| compound | symmetry | case | theory | remark | result | measured |
|---|---|---|---|---|---|---|
| trigonal K1.5Na0.5CrO4 | - | uniaxial [0001] strain of +3%, laterally clamped | LDA | doubtful | hole effective mass m_h* harmonically averaged over directions 3.916 m_e | - |
| Ge2ZrHfO6 | Amm2 | - | MACE-MPA-0 (machine-learned potential) | - | lowest optical phonon frequency at Γ (imaginary shown as negative) -233.2 cm-1 | - |
| Au3Ag4In5 | #8 | - | r2SCAN+rVV10 | - | calculated band gap 0.00 eV | - |
| TaSi2C3 | P3m1 | - | PBEsol | - | formation energy -0.07 eV atom⁻¹ | - |
| NiPd3 | #221 | with the lattice vectors of Al3Ni | PBE | - | N(E) within ~0.2 eV of E_F 1.798 states/eV per atom; spin polarization around the Fermi energy -54.88 %; VRH shear modulus G 58.74 GPa; Hill-averaged Young's modulus 158.7 GPa; elastic tensor component C11 224.6 GPa; elastic tensor component C12 154.1 GPa | - |
| Mg5Zn2O7 | #12 | under biaxial strain of -1.5% in the (100) plane | PBEsol | doubtful | hole effective mass m_h* harmonically averaged over directions 1.056 m_e | - |
| Nb2MnCo3 | P63/mmc | - | PET-OMat-S (machine-learned potential) | - | elastic tensor component C44 85.20 GPa; Poisson's ratio (Voigt–Reuss–Hill average) 0.282; aggregate compressional wave velocity V_P 6.048 km s⁻¹; shear sound speed (polycrystalline) 3.331 km s⁻¹; Debye temperature from elastic wave velocities 471.7 K | - |
| Mn3Ge | #194 | - | r2SCAN | - | total magnetic moment per atom 2.64 μB per atom | Mn3Ge (D0_22, I4/mmm): saturation moment per atom = 0.23 μB (298 K, composition Mn3.4Ge) |
| Ba2TiSnO6 | #25 | ε_biax = +1.5% in the (001) plane, all other strains zero | MACE-MPA-0 (machine-learned potential) | - | energy difference ΔE with respect to the unstrained lattice 6.305 meV atom⁻¹; ⟨σ_∥⟩ (tension positive) 4.608 GPa | - |
| Mn3Ni2AgP3 | #38 | under biaxial strain of +0.8% in the (001) plane | LDA | - | total magnetic moment per atom 0.69 μB per atom | - |
| GaAl2N3 | P3m1 | +1.5% shear strain between [11-20] and [1-100] | PBEsol | doubtful | hole effective mass m_h* harmonically averaged over directions 0.630 m_e | - |
| KScSn2O6 | #25 | - | r2SCAN | - | electron band mass 0.32 m_e | - |
| AgInTe2 | #115 | - | rev-vdW-DF2 | - | lowest optical phonon frequency at Γ (imaginary shown as negative) 26.41 cm-1 | - |
| Fe5Ni | C2/m | - | PBEsol | - | a-axis length 8.852 Å; b 2.839 Å; c lattice constant 5.575 Å; theoretical density 8.442 g/cm3; average nearest-neighbour interatomic distance 2.428 Å; conventional unit-cell parameter β 108.4 degrees | - |
| PdSe | #194 | - | r2SCAN | - | N(E) within ~0.2 eV of E_F 0.461 states/eV per atom; mean magnitude of the group velocity on the Fermi surface 4.799 10⁵ m/s | - |
| C | - | free-standing 2D crystal | PBE+D3(BJ) | without LO-TO splitting | highest optical phonon frequency at Γ 1569 cm-1 | - |
| Ga2AlP2As | #44 | - | GFN1-xTB (tight binding) | - | lowest optical phonon frequency at Γ (imaginary shown as negative) 78.98 cm-1 | - |
| Hf2VRu3As3 | Ima2 | - | PBE | - | maximum spin magnetic moment on a single atom 1.270 Bohr magnetons | - |
| ordered In0.25Al0.75P | #156 | under biaxial strain of +3% in the (11-20) plane | PBE | - | a-axis length 4.036 Å; c lattice constant 13.43 Å; theoretical density 2.869 g/cm3; average nearest-neighbour interatomic distance 2.442 Å; minimum first-shell distance around P 2.428 Å; longest P bond length in the first coordination shell 2.635 Å | - |
| ordered PbZr0.5Ti0.5O3 | #87 | - | PBEsol | doubtful | electron band mass 0.79 m_e | - |
| rutile VO2 | #136 | ε_[100] = -2%, uniaxial | PET-OMat-S (machine-learned potential) | - | V/N 10.2 A^3/atom | unstrained VO2 (P42/mnm): volume = 9.77 Å³/atom (diffraction) |
| SbAlSe2Te | #160 | - | SevenNet-l3i5+D3(BJ) (machine-learned potential) | without LO-TO splitting | highest optical phonon frequency at Γ 285 cm-1 | - |
| WSeTe | - | free-standing 2D crystal | HSE06@PBE | - | ionisation energy 4.91 eV | - |
| BaSnP2O8 | #12 | ε_[001] = +1.6%, uniaxial | r2SCAN+D3(BJ)-ATM | doubtful | hole effective mass m_h* harmonically averaged over directions 2.310 m_e | - |
| Na2TaNbO6 | Pmm2 | at 3 GPa | HSE06@PBE | - | calculated band gap 3.89 eV | - |
| Ta2O5 | Pmm2 | +2% biaxial strain in the (001) plane | PET-MAD-S 1.6 (machine-learned potential) | - | energy difference ΔE with respect to the unstrained lattice 11.40 meV atom⁻¹; ⟨σ_∥⟩ (tension positive) 7.679 GPa | - |
| Mg2AuSn | #216 | - | PET-MAD-S 1.6 (machine-learned potential) | - | V/N 20.6 A^3/atom | - |
| defect chalcopyrite ZnIn2Te4 | - | - | HSE06@PBE | - | calculated minimum direct energy gap 1.583 eV | smallest direct gap = 1.87 eV (reflectivity) |
| SrMg2Sb2 | #164 | - | HSE03 | - | calculated minimum direct energy gap 2.002 eV | - |
| GaLuO3 | Imm2 | - | RPBE | - | electron band mass 0.33 m_e | - |
| B20 RuSi | - | - | LDA | - | V/N 12.7 A^3/atom | - |
| WP2 | #205 | - | PBE | - | V/N 17.4 A^3/atom | WP2 (Cmc21): volume = 14.64 Å³/atom (diffraction) |